Calculations on AuCu4Sn3 in Pmm2 with HISS+SOC yield a theoretical electronic band gap of 0.0 eV.
Calculations on RuB2 in Pmmn with PBEsol yield a λ of 0.396 and an electron mean free path (EMFP) at 300 K of 8.195 nm. Measurements on RuB2 (Pmmn) find an electron–phonon coupling constant of 0.37 (polycrystal, by McMillan's formula, McMillan formula).